1. ClPd6Pt6S23 (Cm): PBEsol (remark: doubtful) maximum local spin moment 0.000 Bohr magnetons
2. Cd3MgS3Se (0 1 0) (Cm), 6.2 Å film: PBEsol conduction band minimum below the vacuum level 3.93 eV
3. Pd2InSb (P-6m2), Si substituting for Sb, 1 in 8: PET-MAD-S 1.6 (machine-learned potential) substitution energy 0.35 eV
4. BeGeTe4Tl2 (I-42m): PET-OMat-S (machine-learned potential) V/N 30.9 Å3/atom
5. CsCl-type RuSi, lead atom occupying a silicon lattice site, 1 in 16: r²SCAN substitution energy 4.03 eV
6. B4TiZr (P6/mmm): BLYP density of states N(E) averaged over approximately EF ± 0.2 eV 0.131 states/eV per atom
7. Ba2O8Si3 (P21/c): SevenNet-0+D3(BJ) (machine-learned potential) V/N 15.9 Å3/atom; vs experimental value: volume 15.64 Å³/atom (diffraction)
8. InMg8 (I4/mmm), neutral missing magnesium atom (next to 2 In and 10 Mg), 27-atom cell, Mg-rich: MACE-MPA-0 (machine-learned potential) formation energy 0.66 eV
9. ZrNbRu2 (Fm-3m), neutral Zr vacancy, 32-atom cell: r²SCAN density of states N(E) averaged over approximately EF ± 0.4 eV 0.657 states/eV per atom
10. Cu3MoTe4 (P-43m), selenium atom occupying a tellurium lattice site, 1 in 16: PBEsol substitution energy -0.40 eV
11. NbPt12Al3 (P4/mmm), In substituting for Al (site 2 of 2), 1 in 6: optB88-vdW (remark: doubtful: it includes the strain energy of another functional's geometry) substitution energy 1.40 eV
12. O3W (Pm-3m): PBEsol computed maximum bandgap in the neighbourhood of the Fermi energy 0.572 eV, computed energy gap between occupied and unoccupied states 0.572 eV; vs experimental value: O3W (P21/c): band gap 2.7 eV (n-type)
13. NbTe5 (Cmcm), Hf substituting for Nb, 1 in 6: HSE06+D3(BJ) substitution energy -1.56 eV
14. F6HgNi (R-3), iridium atom occupying a nickel lattice site, 1 in 4: r²SCAN total spin moment per cell 1 Bohr magnetons, maximum local spin moment 0.858 Bohr magnetons
15. AlRh5Ti4 (1 1 0) (P4/mmm), 4.1 Å film: HSE06 (remark: doubtful: it includes the strain energy of another functional's geometry) γ_surf 2.08 J m-2
16. BiBr6Rh (C2), atomically thin sheet, 1 layer: r2SCAN+rVV10 average electron effective mass 3.31 m0